Compound & Space group & Case & Method & Remark & Result & lab value \\
\hline
Cd$_2$BaPSb & P3m1, #156 & - & MACE-MPA-0 (machine-learned potential) & - & VRH shear modulus G 20.85 GPa; polycrystalline Young's modulus (Hill) 53.98 GPa; C$_{11}$ 73.71 GPa; C$_{12}$ 32.55 GPa; C$_{13}$ 27.93 GPa; C$_{33}$ 70.22 GPa & - \\
AlB$_3$N$_4$ & Imm2, #44 & at 0.5 GPa & SevenNet-0+D3(BJ) (machine-learned potential) & - & average volume per atom 10 Å3/atom & - \\
GaAlPBi & Pmm2, #25 & on the lattice of GaAlAsBi & DFT-PBE & - & avg. NN distance r$_{NN}$ 2.578 angstrom; avg. NN distance at the P site (4 neighbors) 2.524 angstrom & - \\
BiSb5Te9 & - & sheet, +0.5% uniaxial strain along a shortest lattice vector & DFT-PBE & - & resulting in-plane strain in the transverse direction -0.119 % & - \\
CdSiBi$_2$ & P3m1, #156 & - & DFT (LDA) & - & heat of formation 0.4 eV atom⁻¹ & - \\
MnSe & R$\bar{3}$m, #166 & - & PBEsol+U & - & average volume per atom 20 Å3/atom & MnSe (P63mc): volume = 24.70 Å³/atom (diffraction) \\
Mo$_2$W$_2$S$_7$Se & Pm, #6 & -2.4% biaxial strain in the (001) plane, other dimensions held & PBE+D3(BJ) & - & theoretical E$_g$ (direct) 1.155 eV & - \\
monoclinic WZnSr$_2$O$_6$ & - & +2% biaxial strain in the (001) plane & DFT (LDA) & - & mean in-plane normal stress in the tension-positive convention 3.978 GPa & - \\
Ge2Al2S5 & P-3m1 & - & DFT (LDA) & - & heat of formation -0.8 eV atom⁻¹ & - \\
CoPd & P3m1 & - & RPBE & - & N(E) within ~0.2 eV of E$_F$ 1.041 states/eV per atom; spin polarisation in the vicinity of the Fermi level -70.88 %; maximum atom-resolved spin moment 2.014 μB & CoPd (alloy, Fm-3m): ordered moment = 2 μB (for Co, neutron diffuse scattering) \\
Ag$_3$BO$_3$ & R$\bar{3}$c, #167 & +0.75% biaxial strain in the (0001) plane & PET-OMAD-S (machine-learned potential) & doubtful: it relaxed to a cell whose proportions differ from the given one's by over 8% & strain energy per atom 0.387 meV atom⁻¹; mean in-plane normal stress in the tension-positive convention 0.706 GPa & - \\
TiZnLa$_2$O$_6$ & R$\bar{3}$, #148 & -2% biaxial strain in the (0001) plane & CHGNet 0.3.0 (machine-learned potential) & - & average volume per atom 12 Å3/atom & unstrained TiZnLa2O6 (P21/c): volume = 12.33 Å³/atom (diffraction) \\
AlGaAg$_2$O$_4$ & P$\bar{3}$m1, #164 & - & DFT-PBE & - & bulk modulus B 145 GPa & - \\
NbTaV$_2$O$_8$ & Pm, #6 & spins ferromagnetic & r2SCAN+rVV10 & doubtful: it includes the strain energy of another functional's geometry & heat of formation -2.9 eV atom⁻¹ & - \\
Hg$_2$Cd$_3$S$_3$Se$_2$ & R3m, #160 & - & DFT (r2SCAN) & without LO-TO splitting & highest Γ-point phonon frequency 284 cm^-1 & - \\
Fe3GaC & Pm-3m & - & DFT-PBE & - & net magnetization 0.6 μB/atom & - \\
Re$_2$Nb$_2$Se$_7$Te & Pm, #6 & +1.5% biaxial strain in the (001) plane & PBE+D3(BJ) & - & lattice parameter a 6.068 angstrom; lattice parameter b 3.343 angstrom; unit cell dimension c 12.50 angstrom; crystallographic density D$_x$ 8.110 g/cc; avg. NN distance r$_{NN}$ 2.567 angstrom; minimum first-shell distance around Se 2.473 angstrom & - \\
alpha-WO$_3$ & P4/nmm, #129 & -1% biaxial strain in the (001) plane & DFT-PBE & without LO-TO splitting & highest Γ-point phonon frequency 1060 cm^-1 & - \\
4H-SiC & P6$_3$mc, #186 & +3.6% biaxial strain in the (0001) plane & DFT-PBE & - & average volume per atom 11 Å3/atom & unstrained SiC (24-layer polytype, R3m): volume = 10.37 Å³/atom (diffraction) \\
LaZnKH$_6$ & P3m1, #156 & - & revPBE & doubtful: it includes the strain energy of another functional's geometry & heat of formation -0.2 eV atom⁻¹ & - \\
Fe$_2$P & P4/nmm, #129 & - & DFT-PBE & - & crystallographic density D$_x$ 7.001 g/cc; avg. NN distance r$_{NN}$ 2.203 angstrom; lattice parameter a 3.451 angstrom; unit cell dimension c 5.684 angstrom; avg. NN distance at the P site (9 neighbors) 2.361 angstrom & Fe2P (P-62m): density = 6.8 g/cm³ (300 K) \\
Bi$_2$YO$_4$Cl & P4/mmm, #123 & +2.25% uniaxial strain along [001], other dimensions held & revTPSS & - & electron effective mass m* 0.26 m0 & - \\
CoNiMn$_2$ & Pmm2, #25 & - & DFT-PBE & - & net magnetization 0.2 μB/atom & - \\
BeZnO2 & P3m1 & -0.5% uniaxial strain along [1-100] & PET-OMAD-S+D3(BJ) (machine-learned potential) & - & average volume per atom 9 Å3/atom & - \\